Mg₂LaBiO₆ (space group R3), ordered R3 structure with 62% unlike-atom pairs; PBEsol; volume: 12.8 Å³ per atom
Ti₂CuAl (space group P2₁/m); EAM (force field) (remark: doubtful: it relaxed to a cell whose proportions differ from the given one's by over 8%); volume: 16.0 Å³ per atom
B1 CaO, +1.2% uniaxial deformation along [110]; TM; volume: 14.0 Å³ per atom; vs measured: unstrained CaO (Fm-3m): volume = 13.95 Å³/atom (298 K, diffraction)
GaAl₄N₅ (space group I4/m); r²SCAN; volume: 8.5 Å³ per atom
Ca2BiInS5 (space group Cmc21), at 6 GPa; r²SCAN; volume: 21.5 Å³ per atom
BeAg₂GeSe₄ (space group C2); r²SCAN; volume: 23.0 Å³ per atom
Ta16Cu2Au2AlGa3 (space group I422); PBEsol; volume: 16.7 Å³ per atom
NpNi2Ge2 (space group P4/mmm), +1.5% uniaxial strain along [001]; SevenNet-l3i5 (machine-learned potential); volume: 16.3 Å³ per atom
TiMoNbO6 (space group P-31c); r²SCAN (remark: not the ground state); volume: 11.2 Å³ per atom
C₂₆H₁₀N₄ (space group P-1), at 2 GPa; PET-OMat-S+D3(BJ) (machine-learned potential); volume: 9.6 Å³ per atom; vs measured: C26H10N4 (P-1) at ambient pressure: volume = 12.45 Å³/atom (100 K, diffraction)
C₁₄H₄S₁₂ (space group P-1), biaxially strained by -3% in the (001) plane; r²SCAN+D3(BJ); volume: 14.6 Å³ per atom; vs measured: unstrained C14H4S12 (P-1): volume = 15.67 Å³/atom (292 K, diffraction)
TaRhNiZn (space group I-4m2); PET-OMat-S (machine-learned potential); volume: 14.0 Å³ per atom
Cu2CdGeS2Te2 (space group Ama2), +1.6% biaxial strain in the (100) plane; PBEsol; volume: 23.9 Å³ per atom
Pt5Au (space group P4/mmm); PBEsol; volume: 15.4 Å³ per atom
SrCoPdO₆ (space group P-31m); BEEF-vdW; volume: 13.7 Å³ per atom
FePt₂Ni (space group P4/mmm); rMS-RPBEl; volume: 13.4 Å³ per atom
RuPd₃Ir₂Si₃ (space group Ima2); r²SCAN; volume: 14.1 Å³ per atom
Zr₃Ir (space group Pm-3n); PBEsol; volume: 19.1 Å³ per atom; vs measured: Zr3Ir (I-42m): volume = 20.59 Å³/atom (diffraction)
CrB₃ (space group R-3m); PBEsol; volume: 7.3 Å³ per atom
ZrCo₅ (space group F-43m); SevenNet-l3i5 (machine-learned potential); volume: 12.8 Å³ per atom
CdS (space group P3m1); Stillinger-Weber (force field); volume: 24.8 Å³ per atom; vs measured: CdS (F-43m): volume = 24.81 Å³/atom (diffraction)
TiCoFe4 (space group F-43m); r²SCAN (remark: doubtful); volume: 12.6 Å³ per atom
LaTaN₂O (space group Fmmm), +3% uniaxial deformation along [100]; PBEsol; volume: 13.1 Å³ per atom
VWSiC₃ (space group P3m1); mBEEF; volume: 11.4 Å³ per atom
NbMoCr₃C₂ (space group Cm), +2% uniaxial deformation along [001]; PBEsol; volume: 10.6 Å³ per atom
In3AlSb4 (space group Pc); PET-OMat-S (machine-learned potential); volume: 34.9 Å³ per atom
NbMoSe₄ (space group P-3m1), +0.75% uniaxial deformation along [11-20]; rev-vdW-DF2; volume: 21.3 Å³ per atom
NaBeP (space group P6₃/mmc); LDA; volume: 16.2 Å³ per atom
Ti₃VC₂P₂ (space group P-3m1); r²SCAN+D3(BJ); volume: 12.0 Å³ per atom
C₁₀H₁₄O₄Pt (space group P-1), biaxially strained by -1% in the (001) plane; rVV10; volume: 9.0 Å³ per atom; vs measured: unstrained C10H14O4Pt (P-1): volume = 9.54 Å³/atom (200 K, diffraction)
Li₈SnPbO₈ (space group Amm2); PBEsol; volume: 10.7 Å³ per atom
Bi₃O₄At (space group P4/mmm); r²SCAN; volume: 19.8 Å³ per atom